Calculated properties

When Cs2H4AsPO8 [Pm] is calculated with HSE06, the calculated band gap is 6.33 eV. When a sheet of 3R-MoSSe [R3m] (3 layers) is calculated with PET-OMAD-S+D3(BJ) (machine-learned potential), the cleavage energy is 0.93 J/m². We ran PBE on the (110) facet of GaP (gallium phosphide) (17.3-Å-thick slab) and found that its ionization potential is 5.34 eV. As measured, the (110) surface of GaP (F-43m) has an ionisation energy of 6.01 eV ((110) face). We ran SevenNet-0 (machine-learned potential) on 2H-TaS2 [P63/mmc] (remark: doubtful: it includes the strain energy of another functional's geometry) and found that its formation energy is -1.04 eV per atom. When it is measured, the formation enthalpy is -354 kJ/mol, or -1.223 eV/atom (powder, Kubaschewski's thermochemical tables). When the (100) facet of monoclinic Hf3Ti2N5 [C2/m] (13.6-Å-thick slab) is calculated with PBE, the work function is 4.07 eV. We ran PBE on a 2D form of trigonal HfSeTe [P3m1] (2-layer) and found that its density of states within about 0.2 eV of the Fermi level is 0.198 states/eV per atom. We ran LDA on monoclinic ScBi2SbTe6 [Cm] and found that its calculated widest gap near the Fermi level is 0.476 eV and its calculated gap between filled and empty levels is 0.476 eV. When the (11-20) facet of trigonal B2PSb [P3m1] (6.9-Å-thick slab) is calculated with SevenNet-0 (machine-learned potential), the surface energy is 0.64 J/m². We ran HSEsol on a 2D form of monoclinic As4P3I3 [Cm] (2-layer) (remark: doubtful: the step to a band edge, which was taken from another method's bands, may not hold here) and found that its electron affinity is 5.48 eV. We ran r2SCAN+D3(BJ) on the neutral copper interstitial in trigonal selenium (27-atom supercell) and found that its calculated widest gap near the Fermi level is 0.454 eV and its calculated gap between filled and empty levels is 0.000 eV. Experiment gives undoped Se (hexagonal selenium, P3121) a band gap of 1.8 eV (quoted experimental value). We ran PBE+D3(BJ) on the (110) facet of B2 cesium chloride (17.2-Å-thick slab) and found that its ionization potential is 5.42 eV. When CsCl (Pm-3m) is measured, the ionisation energy is 7.71 eV (photoelectric threshold). We ran PBEsol on the (001) facet of monoclinic Rh3Te4 [C2/m] (5.9-Å-thick slab) and found that its density of states within about 0.2 eV of the Fermi level is 0.868 states/eV per atom.